Simulation summary

When hexagonal intermetallic NaAg2 in P6/mmm is calculated with DFT-PBEsol, the electronic density of states near the Fermi level (within about 0.4 eV) is 0.267 states/eV per atom.
We ran DFT-PBEsol on orthorhombic caesium monofluorophosphate (Cs2PO3F) in Pnma and found that its CBM effective mass is 0.43 m_e.
When the (100) facet of tetragonal SnSi2 (tin silicide) in I-4m2 (d_slab = 4.1 Å, hydrogen termination) is calculated with DFT-PBE, the surface energy referenced to the bulk and molecular H2 is 0.202 J m⁻².
We ran DFT (LDA) on the (110) facet of tetragonal Sc2InGaN4 (scandium indium gallium nitride) in P4/mmm (film 6.7 angstroms in thickness) and found that its work function φ is 4.5 eV.
We ran DFT-r2SCAN on triclinic CdMgZnO3 (cadmium magnesium zinc oxide) in P1 and found that its CBM effective mass is 0.24 m_e.
When tetragonal HfZrGeSiO8 in I-4 is calculated with DFT-PBEsol, the E_form is -2.9 eV/atom.
When a (11-20)-oriented rhombohedral In5P3As2 surface in R3m (film 8.4 angstroms in thickness) is calculated with DFT-PBEsol, the ionization potential (IP) is 5.1 eV.
We ran r²SCAN+rVV10 on a two-dimensional structure of rhombohedral BiSbTe3 in R3m (3-layer stack) (remark: doubtful) and found that its ionization potential (IP) is 4.9 eV.
We ran optB88-vdW on a neutral vacant H site in trigonal Na2H (sodium hydride) in P-3m1 (H-rich environment, 27 atoms per supercell) (remark: doubtful: it includes the strain energy of another functional's geometry) and found that its formation energy E_f is 0.5 eV.
When a (11-20)-oriented trigonal In2CO surface in P3m1 (film 3.7 angstroms in thickness) is calculated with PW91, the EA is 4.7 eV.
We ran HSE06@PBE on the (11-20) facet of trigonal InGaN2 (indium gallium nitride) in P3m1 (film 8.4 angstroms in thickness) and found that its calculated E_gap is 1.7 eV. In experiments on In0.5Ga0.5N (alloy, wurtzite, P63mc), the band gap is 1.75 eV (film, 295 K, optical absorption).
When an Al substitutional on Ga in trigonal CGSe (CuGaSe2) in P3m1 (1-in-9 replacement) is calculated with PBE+D3(BJ) (remark: doubtful: it includes the strain energy of another functional's geometry), the substitution energy is -0.5 eV.
We ran PBE+D3(BJ) on a sheet of ZnTiO2Cl2 in Pmm2 (2 layers) and found that its mean distance to the closest neighbouring atom is 2.094 Å, its out-of-plane distance between the outermost atoms is 13.49 Å and its average layer-to-layer distance is 8.087 Å.
When a P substitutional on S (site 2 of 2) in tetragonal Zn2SSe in I-42m (doped with 12.5% phosphorus) is calculated with DFT-PBEsol, the cell length a is 5.462 Å, the c-axis lattice parameter is 22.22 Å, the average bond length at the dopant site (4 nearest neighbors) is 2.305 Å and the relative change in volume per atom is 0.057 %.
When triclinic CoRu7Ge4Si4 in P1 (dopants on nearby sites) is calculated with DFT (LDA) (remark: doubtful: it includes the strain energy of another functional's geometry), the energy of the pair relative to the two isolated defects is -0.128 eV.
We ran DFT-r2SCAN on a Cu substitutional on Ir in rhombohedral intermetallic Ru5Ir in R32 (1-in-4 replacement) and found that its substitution energy is 1.2 eV.
When rhombohedral HgZnSeTe in R3m is calculated with DFT-HSE06, the calculated direct gap E_g,dir is 0.644 eV.
When the (100) facet of tetragonal PbMgO2 (lead magnesium oxide) in P4/nmm (film 9.6 angstroms in thickness) is calculated with LAK, the ionization potential (IP) is 5.1 eV.
We ran DFT-PBE on a Ni substitutional on Co (next to 6 Co, 1 Ge and 6 Si) in rhombohedral Co4GeSi3 in R3 (1-in-16 replacement) and found that its calculated E_LUMO − E_HOMO is 0.000 eV.
When an As substitutional on S (site 1 of 2) in rhombohedral In2SeS in R3m (1-in-8 replacement) is calculated with MACE-MPA-0+D3(BJ) (machine-learned potential), the substitution energy is 1.5 eV.
When rhombohedral Li9PN2 in R-3m is calculated with optB88-vdW (remark: doubtful: it includes the strain energy of another functional's geometry), the alloy formation enthalpy from the P6/mmm parent compounds Li3N and Li3P is 55.12 meV/atom.
When a two-dimensional structure of triclinic AuH4CoO4 in P-1 (2-layer stack) is calculated with r²SCAN+rVV10 (remark: doubtful: the cells may differ in a second way, such as a distortion that only some of them made, so their differences needn't come from the stated change), the cleaving energy is -0.3 J m⁻².
When HfTiSi4 in F222 is calculated with MACE-MPA-0 (machine-learned potential) (remark: without LO-TO splitting), the ω_max(Γ) is 334 cm⁻¹.
When trigonal AlGa3N2P2 in P3m1 is calculated with r²SCAN+D3(BJ)-ATM, the volume is 15 Å³ per atom.
We ran DFT (LDA) on a neutral native Hf interstitial in rhombohedral intermetallic Hf2IrAgSn2 in R3m (24-atom simulation cell) and found that its max. displacement of host atoms is 0.132 Å.
When a (11-20)-oriented rhombohedral intermetallic AgAl6 surface in R-3 (film 11.3 angstroms in thickness) is calculated with DFT-PBEsol, the mean distance to the closest neighbouring atom is 2.765 Å, the slab thickness between the outermost nuclei is 10.53 Å and the minimum interatomic distance is 2.731 Å.
When a Sn substitutional on Ga (site 4 of 4) in trigonal Ga4Te2SeS in P3m1 (doped with 25% tin) is calculated with PBE+D3(BJ), the cell length a is 3.844 Å, the c-axis lattice parameter is 16.52 Å, the average bond length at the dopant site (4 nearest neighbors) is 2.907 Å and the relative change in volume per atom is 0.049 %.
When monoclinic Na2TaNbO6 (sodium tantalum niobium oxide) in C2 is calculated with DFT (LDA) (remark: doubtful), the CBM effective mass is 2.22 m_e.
When a neutral vacant S site in trigonal InGa3Se3S in P3m1 (biaxially strained by +2% in the (0001) plane (ordered-cell indices), supercell of 32 atoms, chemical potentials of the pure elements) is calculated with PBE+D4 (remark: doubtful: it includes the strain energy of another functional's geometry), the formation energy E_f is 3.6 eV.
When monoclinic Sn2SiGeO8 in Pm is calculated with MACE-MPA-0 (machine-learned potential), the G_VRH is 109.3 GPa, the Hill-averaged Young's modulus is 277.9 GPa, the highest Γ-point phonon frequency of the simulation cell is 794.5 cm⁻¹ and the alloy formation enthalpy from the Pmn21 parent compounds SnSiO4 and SnGeO4 is 0.636 meV/atom.
When the (11-20) facet of rhombohedral HgZnTe2 (mercury zinc telluride) in R3m (film 8.9 angstroms in thickness) is calculated with DFT-HSE06, the calculated direct gap E_g,dir is 1.829 eV.
We ran HSE06@PBE on a two-dimensional structure of hexagonal boron monoarsenide (BAs) in P-6m2 (3-layer stack) and found that its calculated E_gap is 1.0 eV. Experimentally, bulk BAs (zincblende, F-43m) has a band gap of 1.82 eV.